InZnSc6C2 (space group P4/mmm) by MACE-MPA-0 (machine-learned potential) → bulk modulus 95 GPa
PbSn4Ge5 (space group R3m) by GFN1-xTB (tight binding) → bulk modulus 58 GPa
Li2GeMoSe6 (space group R-3) by PET-MAD-S 1.6 (machine-learned potential) → bulk modulus 47 GPa
TiPt3Al2 (space group P-3m1) by PET-OMat-S (machine-learned potential) → bulk modulus 176 GPa
Cu10HfCa (space group P6/mmm) by PET-OMat-S (machine-learned potential) → bulk modulus 114 GPa
Ti2MoN3 (space group P-3m1) by MACE-MPA-0 (machine-learned potential) → bulk modulus 254 GPa
half-Heusler LuPtBi (space group F-43m) by GGA-PBEsol → bulk modulus 104 GPa
Sr3RbAsSe2 (space group P4/mmm) by PET-OMat-S (machine-learned potential) → bulk modulus 28 GPa
2H-SiC (space group P63mc) by DFT-LDA → bulk modulus 229 GPa [lab value: SiC (β, F-43m): bulk modulus 220 GPa]
RbCl (space group Fm-3m), at the lattice parameters of KCl by r2SCAN+D3(BJ) → bulk modulus 39 GPa [lab value: unstrained RbCl (cubic, Fm-3m): bulk modulus 16 GPa (polycrystal, 293 K)]
Fe3Sb (space group Pm-3m) by GGA-PBEsol → bulk modulus 129 GPa
In6Te7 (space group P21/m) by PET-OMAD-S (machine-learned potential) → bulk modulus 32 GPa
Al4AsSb3 (space group P-4m2) by PET-MAD-S 1.6 (machine-learned potential) → bulk modulus 54 GPa
NbHf2ScO8 (space group Cmm2) by MACE-MPA-0 (machine-learned potential) → bulk modulus 192 GPa
In4GaNAs4 (space group I-4m2) by PET-OMAD-S (machine-learned potential) → bulk modulus 66 GPa
ω-Ta (space group P6/mmm) by PET-OMat-S (machine-learned potential) → bulk modulus 186 GPa [lab value: Ta (Im-3m): bulk modulus 200 GPa]
GaInCu2O4 (space group P2/m) by MACE-MPA-0 (machine-learned potential) → bulk modulus 129 GPa
HfGeSi2O8 (space group Pm) by MACE-MPA-0 (machine-learned potential) → bulk modulus 239 GPa
TaHfC2 (space group P4/mmm) by PET-OMAD-S (machine-learned potential) → bulk modulus 268 GPa
Sc4AgPb (space group P-6m2) by SevenNet-0 (machine-learned potential) → bulk modulus 70 GPa
Ga2NP (space group P3m1) by MACE-MPA-0 (machine-learned potential) → bulk modulus 67 GPa
Al3Ga2InSb6 (space group Cm) by PET-MAD-S 1.6 (machine-learned potential) → bulk modulus 48 GPa
NbScO4 (space group Cmmm) by GGA-PBE → bulk modulus 183 GPa
CuPt-ordered Ga0.5Al0.5As (space group R3m) by PET-OMAD-S (machine-learned potential) → bulk modulus 60 GPa
PbCdCs2I6 (space group Fm-3m) by GGA-PBEsol → bulk modulus 20 GPa
AlGaNP (space group P3m1) by GGA-PBEsol → bulk modulus 119 GPa
GaInCdS4 (space group P222) by PBEsol+D3(BJ) → bulk modulus 49 GPa
GaLiF4 (space group P-43m) by PET-MAD-S 1.6 (machine-learned potential) → bulk modulus 49 GPa
B2 TiPt (space group Pm-3m) by EAM (force field) → bulk modulus 170 GPa
Na2Rb2PBr (space group P4mm) by DFT-LDA → bulk modulus 21 GPa
Ga4TiBa (space group P6/mmm) by PET-OMat-S (machine-learned potential) → bulk modulus 53 GPa
Al5Cu (space group Amm2) by EAM (force field) (remark: doubtful: it relaxed to a cell whose proportions differ from the given one's by over 8%) → bulk modulus 91 GPa